cuprite cuprous oxide, +3% uniaxial strain along [111], other dimensions held
functional: GW (G0W0 from PBE)
calculated bandgap energy: 1.32 eV
measured: unstrained Cu2O (Pn-3m): band gap 2.0 eV (0 K)

3C-silicon carbide (F-43m), -2.4% uniaxial strain along [001]
functional: GW (G0W0 from PBE)
calculated bandgap energy: 1.82 eV
measured: unstrained SiC (β (cubic, 3C), F-43m): band gap 2.3 eV

Hf3GeO8 (Pmm2), at 3 GPa
functional: HSE06@PBE
calculated bandgap energy: 3.71 eV

ordered Sc0.5Ga0.5N (Pna21)
functional: B3LYP
calculated bandgap energy: 4.91 eV

lead indium niobate (Pb2InNbO6) (P4/mmm), on the lattice of Pb2InVO6
functional: DFT-LDA
calculated bandgap energy: 0.41 eV

Ga2BiLaO6 (P-3m1), on the lattice of LaBiAl2O6
functional: PBEsol0
calculated bandgap energy: 3.80 eV

Al2SeS (P-6m2)
functional: GW (G0W0 from PBE)
calculated bandgap energy: 2.21 eV

potassium bromide (KBr) (Pm-3m)
functional: DFT-LDA
calculated bandgap energy: 4.02 eV
measured: KBr (Fm-3m): band gap 7.4 eV

iron selenide (FeSe), 2D slab, +1% uniaxial strain along a shortest lattice vector
functional: r2SCAN meta-GGA
remark: doubtful
calculated bandgap energy: 0.00 eV

Ta2WMoSe8 (Pmm2), +2.4% biaxial strain in the (010) plane
functional: DFT-LDA
calculated bandgap energy: 0.00 eV

In3GaP4 (P3m1), +2% uniaxial strain along [1-100], other dimensions held
functional: r2SCAN meta-GGA
calculated bandgap energy: 0.62 eV
measured: In0.75Ga0.25P (P63mc): band gap 1.6 eV (nanostructure, 10 K, photoluminescence assigned to band-to-band emission)

Ga3Al2As4Sb (R3m)
functional: HSE06 hybrid DFT
calculated bandgap energy: 0.63 eV

Ga2InB2As5 (I-4m2)
functional: DFT (PBEsol)
calculated bandgap energy: 0.22 eV

SnPb3S4 (Cmmm)
functional: DFT (PBEsol)
calculated bandgap energy: 0.00 eV

ordered W0.75Mo0.25S2 (P-6m2), +2.25% biaxial strain in the (0001) plane, other dimensions held
functional: PBE+D3(BJ)
calculated bandgap energy: 0.54 eV
measured: W0.75Mo0.25S2 (alloy, P63/mmc): band gap 2.27 eV (1 layer, 300 K, scanning tunnelling spectroscopy)

Zr2ScKO6 (P4/mmm), on the lattice of KScTi2O6
functional: HSE06 hybrid DFT
calculated bandgap energy: 3.28 eV

Al5CuNiPt2 (P3m1), at 3 GPa
functional: RPBE
calculated bandgap energy: 0.00 eV

Sn2GeSiO8 (Cmmm), -1.5% biaxial strain in the (010) plane
functional: WC
calculated bandgap energy: 1.79 eV

magnesium silicon arsenide (MgSiAs2) (Pna21)
functional: HSE06@PBE
calculated bandgap energy: 2.01 eV
measured: MgSiAs2 (I-42d): optical gap 1.83 eV (at an unstated temperature)

Pb6S5Se (C2/m), -3% biaxial strain in the (100) plane
functional: DFT (PBE)
calculated bandgap energy: 0.00 eV

wurtzite ZnS (P63mc)
functional: GW (G0W0 from PBE)
calculated bandgap energy: 3.21 eV
measured: band gap 3.91 eV (2H, 2 K, gap at Gamma)

phosphorus triiodide (PI3), 2D slab
functional: HSE06 hybrid DFT
calculated bandgap energy: 2.68 eV

ScSi2NbO8 (I-4m2)
functional: r2SCAN meta-GGA
calculated bandgap energy: 3.34 eV

AlCoBi2O6 (Pmm2)
functional: HSE06 hybrid DFT
remark: not the ground state
calculated bandgap energy: 2.28 eV